Relaxed structures from a DFT study of Au on Hf's site in HfO2 (Pca21)

They can include metastable forms and reference structures, such as a clean host or a free molecule. Learned potentials proposed many of the starting structures, and made any amorphous part.

A periodic cell (AuHf31O64, charge +1, net moment 2 μB), relaxed in DD-RSH-CAM with forces of up to 0.13 eV/Å left:
96
Lattice="10.4923 0 0 5.2462 -10.0601 0 5.2462 0 -10.1175" pbc="T T T"
Hf 13.297 -6.18 -10.1
Hf 18.507 -6.228 -10.08
Hf 10.67 -3.891 -10.115
Hf 8.121 -1.247 -10.099
Au 10.752 -8.732 -9.926
O 6.646 -0.055 -8.98
O 14.569 -9.91 -8.852
O 19.803 -9.776 -8.942
O 14.502 -4.841 -8.85
O 11.867 -5.256 -8.825
O 17.125 -5.21 -8.837
O 9.241 -4.789 -8.843
O 11.934 -0.166 -8.845
O 16.461 -7.862 -8.325
O 8.605 -7.161 -8.269
O 13.825 -7.224 -8.334
O 11.214 -2.864 -8.335
O 5.968 -2.806 -8.342
O 8.574 -2.136 -8.268
O 13.831 -2.129 -8.309
O 11.216 -7.92 -7.75
Hf 13.063 -8.923 -7.558
Hf 18.197 -8.85 -7.587
Hf 15.567 -6.195 -7.57
Hf 7.665 -3.836 -7.58
Hf 12.944 -3.836 -7.568
Hf 10.378 -1.187 -7.56
Hf 5.063 -1.143 -7.615
Hf 10.255 -6.073 -7.502
O 9.102 -9.86 -6.363
O 6.514 -0.221 -6.384
O 14.376 -9.889 -6.333
O 6.441 -5.203 -6.314
O 11.698 -5.173 -6.29
O 9.059 -4.818 -6.307
O 14.314 -4.848 -6.315
O 11.73 -0.168 -6.3
O 7.165 -7.878 -5.781
O 12.453 -7.911 -5.754
O 15.027 -7.217 -5.796
O 7.144 -2.87 -5.785
O 12.401 -2.828 -5.795
O 4.537 -2.158 -5.81
O 9.796 -2.173 -5.785
O 9.775 -7.146 -5.701
Hf 10.675 -8.87 -5.103
Hf 8.029 -1.185 -5.088
Hf 13.3 -1.165 -5.058
Hf 15.918 -8.879 -5.041
Hf 8.022 -6.196 -5.03
Hf 13.296 -6.196 -5.025
Hf 5.402 -3.841 -5.04
Hf 10.667 -3.829 -5.001
O 14.512 -9.89 -3.851
O 9.277 -9.859 -3.821
O 6.642 -5.22 -3.777
O 11.921 -5.215 -3.775
O 9.285 -4.862 -3.784
O 14.537 -4.868 -3.779
O 6.641 -0.197 -3.826
O 11.912 -0.202 -3.743
O 5.972 -7.902 -3.253
O 11.184 -7.891 -3.284
O 5.955 -2.86 -3.253
O 3.341 -2.191 -3.274
O 8.573 -2.235 -3.328
O 8.549 -7.184 -3.222
O 13.845 -7.226 -3.25
O 11.211 -2.878 -3.221
Hf 5.073 -1.169 -2.552
Hf 10.202 -1.212 -2.556
Hf 7.727 -8.864 -2.534
Hf 12.926 -8.903 -2.543
Hf 5.082 -6.239 -2.51
Hf 10.327 -6.216 -2.528
Hf 7.691 -3.878 -2.524
Hf 12.959 -3.868 -2.503
O 14.173 -10.056 -1.411
O 1.339 -0.389 -1.38
O 9.065 -9.898 -1.268
O 6.47 -5.243 -1.252
O 11.69 -5.234 -1.256
O 3.839 -4.927 -1.25
O 9.081 -4.855 -1.259
O 6.391 -0.182 -1.266
O 7.094 -7.921 -0.676
O 12.388 -7.888 -0.739
O 4.532 -7.246 -0.66
O 9.721 -7.238 -0.749
O 1.955 -2.918 -0.682
O 7.151 -2.871 -0.738
O 4.538 -2.217 -0.746
O 9.777 -2.203 -0.741
Hf 10.66 -8.883 0
Hf 10.663 -3.858 -0.004
Hf 8.017 -1.176 -0.024
